Simulation summary

hexagonal YScCO in P6<sub>3</sub>mc, hexagonal was studied in DFT (PBEsol), where its calculated band gap equals 1.25 eV.
Within DFT (PBEsol), In3S4 in Fd-3m (+1% uniaxial strain along [001]) is found to have a cell volume per atom of 23.7 Å3/atom. Measurements on unstrained In3S4 (Fd-3m) find a volume of 22.02 Å³/atom (diffraction).
Within DFT (PBEsol), MnFe2Ni5 in Cmmm is found to have a density of states within about 0.2 eV of the Fermi energy of 0.903 states/eV per atom, a DOS spin polarization near E<sub>F</sub> of -15.93 % and a maximum site-projected spin moment of 2.771 μ_B.
rhombohedral Hf<sub>2</sub>MnCo<sub>3</sub> in R-3m, rhombohedral (ε<sub>biax</sub> = -0.5% in the (0001) plane) was studied in HSE06 hybrid DFT, where its net spin moment equals 0.97 μB per atom.
Within r2SCAN meta-GGA, hexagonal ZnGa<sub>2</sub>GeO<sub>6</sub> in P-6m2, hexagonal is found to have a heat of formation of -1.69 eV per atom.
orthorhombic CrRu<sub>3</sub>Co<sub>2</sub> in Amm2, orthorhombic was studied in SevenNet-l3i5 (machine-learned potential), where its cell volume per atom equals 12.9 Å3/atom.
Within BLYP, trigonal ScTlSe<sub>2</sub>O<sub>8</sub> in P-3m1, trigonal is found to have a calculated minimum direct band gap of 2.360 eV.
monoclinic SrCaIr<sub>2</sub>O<sub>6</sub> in C2/m, monoclinic was studied in HSE06 hybrid DFT, where its calculated band gap equals 0.00 eV.
L12 Ni<sub>3</sub>Ge was studied in r2SCAN meta-GGA, where its C<sub>44</sub> equals 120.7 GPa, its ν<sub>H</sub> equals 0.302, its longitudinal wave velocity of the polycrystalline aggregate equals 6.081 km/s, its transverse wave speed c<sub>T</sub> in a polycrystalline solid equals 3.240 km/s and its θ<sub>D</sub> from elastic constants equals 484.3 K. As measured, it has a C44 of 103 GPa (L12).
orthorhombic CdMgSeTe in Pmn2<sub>1</sub>, orthorhombic (constrained to the HgMgSeTe lattice) was studied in r2SCAN meta-GGA, where its mean nearest-neighbour distance equals 2.666 Å and its ⟨d⟩ from the Cd site to its 4 NNs equals 2.786 Å.
monoclinic C<sub>20</sub>H<sub>8</sub>N<sub>2</sub>S<sub>4</sub> in P2<sub>1</sub>/c, monoclinic (at 1 GPa) was studied in HSE06+D3, where its lattice constant a equals 11.03 Å, its b equals 4.957 Å, its c equals 17.55 Å, its calculated density equals 1.768 g cm⁻³, its mean nearest-neighbour distance equals 1.270 Å and its minimum first-shell distance around H equals 1.078 Å. As measured, C20H8N2S4 (P21/c) has a = 11.247, b = 5.014 Å (single crystal, 173.1 K, single-crystal X-ray diffraction, on the paper's own axes).
trigonal In<sub>2</sub>BN<sub>2</sub>Sb in P3m1, trigonal was studied in r2SCAN+rVV10, where its cell volume per atom equals 17.1 Å3/atom.
Within rev-vdW-DF2, trigonal V<sub>3</sub>S<sub>2</sub>Se<sub>4</sub> in P3m1, trigonal (constrained to the Mo<sub>3</sub>S<sub>2</sub>Se<sub>4</sub> lattice) is found to have a net spin moment of 0.28 μB per atom.
trigonal B<sub>4</sub>NP<sub>2</sub>As in P3m1, trigonal (at 7.5 GPa) was studied in r2SCAN meta-GGA (remark: doubtful: the gap is so narrow that the bands may be crossed or inverted), where its calculated band gap equals 0.02 eV.
Ta2Ir in I4/mmm was studied in DFT (PBEsol), where its bulk elastic modulus equals 259 GPa.
triclinic C<sub>4</sub>H<sub>6</sub>Cl<sub>10</sub>Si<sub>4</sub> in P-1, triclinic was studied in rVV10, where its cell volume per atom equals 18.3 Å3/atom. When it is measured, the volume is 18.94 Å³/atom (293 K, diffraction).
Ni2CuIn2 in P-3m1 (-3% biaxial strain in the (0001) plane) was studied in optB88-vdW, where its density of states within about 0.2 eV of the Fermi energy equals 0.562 states/eV per atom.
V3NiN in Pm-3m was studied in r2SCAN meta-GGA, where its ν<sub>H</sub> equals 0.334, its longitudinal wave velocity of the polycrystalline aggregate equals 7.504 km/s, its transverse wave speed c<sub>T</sub> in a polycrystalline solid equals 3.744 km/s and its θ<sub>D</sub> from elastic constants equals 555.6 K.
Within DFT (PBEsol), tetragonal Ni<sub>2</sub>AuZn in I4/mmm, tetragonal ((001) plane strained biaxially by -2.25%, remaining dimensions unchanged) (remark: doubtful: the average over energy may be far from the value at the Fermi level itself, and can even change the other way) is found to have a density of states within about 0.2 eV of the Fermi energy of 0.838 states/eV per atom.
Within r2SCAN meta-GGA, CsCl-type RhIn in Pm-3m (-1.5% biaxial strain in the (001) plane) is found to have a cell volume per atom of 16.6 Å3/atom. In experiments on unstrained RhIn (Pm-3m), the volume is 16.32 Å³/atom (diffraction).
tetragonal HfPt<sub>7</sub> in I4/mmm, tetragonal was studied in r2SCAN meta-GGA, where its cell volume per atom equals 15.7 Å3/atom.
Within revTPSS, hexagonal ScGa<sub>2</sub> in P6/mmm, hexagonal is found to have a density of states within about 0.2 eV of the Fermi energy of 0.369 states/eV per atom and a mean carrier speed at the Fermi energy of 5.862 10⁵ m/s.
triclinic Zn<sub>3</sub>P<sub>2</sub>O<sub>8</sub> in P-1, triclinic was studied in MACE-MPA-0 (machine-learned potential), where its cell volume per atom equals 11.8 Å3/atom. Measurements on Zn3P2O8 (C2/c) find a volume of 12.80 Å³/atom (diffraction).
orthorhombic HgBe<sub>2</sub>SeTe<sub>2</sub> in C222, orthorhombic was studied in DFT (PBEsol), where its cell volume per atom equals 21.7 Å3/atom.